First-principles data

At the r2SCAN level, V<sub>8</sub>Ta intermetallic (I4/mmm, #139) shows a cell length a of 9.093 Å, a c-axis lattice parameter of 3.022 Å, a volumetric mass density of 7.821 g/cm³, a ⟨d<sub>NN</sub>⟩ of 2.534 Å, a minimum first-shell distance around Ta of 2.707 Å and a longest Ta–X distance (X = first-shell neighbor) of 3.078 Å.
At the PBEsol level, UNi<sub>4</sub>In intermetallic (F-43m, #216) shows a cell length a of 6.922 Å, a volumetric mass density of 11.77 g/cm³, a ⟨d<sub>NN</sub>⟩ of 2.579 Å, a minimum first-shell distance around U of 2.871 Å and a longest U–X distance (X = first-shell neighbor) of 2.998 Å. When UNi4In (F-43m) is measured, a = 6.89 Å (UNi5 type).
According to r2SCAN, the hafnium manganese carbide HfMnC (P-62m, #189) has a cell length a of 6.108 Å, a c-axis lattice parameter of 3.081 Å, a volumetric mass density of 12.28 g/cm³ and a ⟨d<sub>NN</sub>⟩ of 2.276 Å.
According to PBEsol, TaNbAu<sub>8</sub>Ag<sub>2</sub> intermetallic (P4/mmm, #123) has a cell length a of 2.891 Å, a c-axis lattice parameter of 24.27 Å, a volumetric mass density of 16.91 g/cm³ and a ⟨d<sub>NN</sub>⟩ of 2.852 Å.
At the PBEsol level, Ti3VCo4 (P4/mmm) shows a cell length a of 2.927 Å, a c-axis lattice parameter of 11.61 Å, a volumetric mass density of 7.186 g/cm³ and a ⟨d<sub>NN</sub>⟩ of 2.521 Å.
According to PBEsol, the hafnium zirconium titanium sulfide HfZr<sub>2</sub>TiS<sub>8</sub> (C222, #21) has a cell length a of 7.030 Å, a b lattice parameter of 10.62 Å, a c-axis lattice parameter of 7.035 Å, a volumetric mass density of 4.206 g/cm³ and a ⟨d<sub>NN</sub>⟩ of 2.452 Å.
According to r2SCAN, LiMgIr4Sn4 (Pmm2) (+0.75% biaxial strain in the (001) plane) has a cell length a of 4.367 Å, a b lattice parameter of 4.454 Å, a c-axis lattice parameter of 9.564 Å, a volumetric mass density of 11.38 g/cm³, a ⟨d<sub>NN</sub>⟩ of 2.678 Å and a minimum first-shell distance around Mg of 2.750 Å.
According to r2SCAN, CaAg2Se4 (I41/a) (at 4 GPa) has a cell length a of 6.671 Å, a c-axis lattice parameter of 13.90 Å, a volumetric mass density of 6.140 g/cm³, a ⟨d<sub>NN</sub>⟩ of 2.571 Å, a minimum first-shell distance around Ag of 2.544 Å and a longest Ag–X distance (X = first-shell neighbor) of 2.715 Å.
According to r2SCAN, the titanium gallium nitride Ti<sub>2</sub>GaN (P6<sub>3</sub>/mmc, #194) (-0.8% uniaxial strain parallel to [1-100]) has a cell length a of 2.980 Å, a c-axis lattice parameter of 13.28 Å, a volumetric mass density of 5.808 g/cm³, a ⟨d<sub>NN</sub>⟩ of 2.245 Å, a minimum first-shell distance around Ti of 2.071 Å and a longest Ti–X distance (X = first-shell neighbor) of 2.080 Å. Experimentally, unstrained Ti2GaN (P63/mmc) has a = 3, c = 13.3 Å. Experimentally, unstrained Ti2GaN (hexagonal, P63/mmc) has a density of 5.73 g/cm³ (from lattice parameters).
At the rev-vdW-DF2 level, Pd2TeSe3 (Pc) (+1.5% biaxial strain in the (010) plane) shows a cell length a of 6.447 Å, a b lattice parameter of 6.204 Å, a c-axis lattice parameter of 6.461 Å, a volumetric mass density of 7.419 g/cm³, a ⟨d<sub>NN</sub>⟩ of 2.559 Å and a minimum first-shell distance around Te of 2.651 Å.
According to r2SCAN, Ru₃IrNiAl₅ (P4mm, no. 99) has a cell length a of 2.979 Å, a c-axis lattice parameter of 14.65 Å, a volumetric mass density of 8.797 g/cm³ and a ⟨d<sub>NN</sub>⟩ of 2.554 Å.
At the r2SCAN level, X2-yttrium monosilicate (C2/c, #15) (ε<sub>biax</sub> = +1% in the (010) plane) shows a cell length a of 14.59 Å, a b lattice parameter of 6.709 Å, a c-axis lattice parameter of 10.53 Å, a volumetric mass density of 4.356 g/cm³, a ⟨d<sub>NN</sub>⟩ of 1.853 Å and a minimum first-shell distance around Si of 1.622 Å. When Y2SiO5 (C2/c) is measured, a = 14.406, b = 6.728, c = 10.421 Å (diffraction, on the paper's own axes). When unstrained Y2SiO5 (C2/c) is measured, the density is 4490 kg/m³, or 4.49 g/cm³ (I2/a setting).
At the r2SCAN level, Ta<sub>2</sub>Nb<sub>5</sub> intermetallic (I4/mmm, #139) shows a cell length a of 3.301 Å, a c-axis lattice parameter of 23.13 Å, a volumetric mass density of 10.89 g/cm³, a ⟨d<sub>NN</sub>⟩ of 2.855 Å, a minimum first-shell distance around Nb of 2.852 Å and a longest Nb–X distance (X = first-shell neighbor) of 2.861 Å.
At the r2SCAN+rVV10 level, WSe2 (P-6m2) (at 8 GPa) shows a cell length a of 3.220 Å, a c-axis lattice parameter of 6.662 Å, a volumetric mass density of 9.488 g/cm³, a ⟨d<sub>NN</sub>⟩ of 2.506 Å and a closest interatomic contact involving tungsten of 2.506 Å. Measurements on WSe2 (P63/mmc) at ambient pressure find a density of 9.2 g/cm³.
According to r2SCAN, Hf<sub>4</sub>TiMo intermetallic (Amm2, #38) (at a pressure of 8 GPa) has a cell length a of 3.274 Å, a b lattice parameter of 4.754 Å, a c-axis lattice parameter of 14.74 Å, a volumetric mass density of 12.41 g/cm³, a ⟨d<sub>NN</sub>⟩ of 2.804 Å and a minimum first-shell distance around Mo of 2.684 Å.
According to r2SCAN, Ga<sub>3</sub>Al<sub>2</sub>P<sub>4</sub>Sb (Cm, #8) has a cell length a of 13.12 Å, a b lattice parameter of 3.956 Å, a c-axis lattice parameter of 9.685 Å, a volumetric mass density of 3.865 g/cm³, a ⟨d<sub>NN</sub>⟩ of 2.388 Å and a β (conventional cell) of 119.5 deg.